fluorite-type Al₂Pt, at 1.5 gigapascals | DFT (r2SCAN) | cell volume per atom: 17.0 Å3/atom; vs observed: Al2Pt (Fm-3m) at ambient pressure: volume = 17.20 Å³/atom (diffraction)
Cu (Fm-3m) | DFT-PBE | cell volume per atom: 11.9 Å3/atom; vs observed: volume = 11.83 Å³/atom (diffraction)
MgCNi3 (Pm-3m), -2.4% biaxial strain in the (001) plane | PW91 | cell volume per atom: 10.8 Å3/atom
tetragonal ordered Mg₀.₇₅Zn₀.₂₅O (I4/mmm), +2.4% equibiaxial strain in (001) | rigid-ion Morse (force field) | cell volume per atom: 9.7 Å3/atom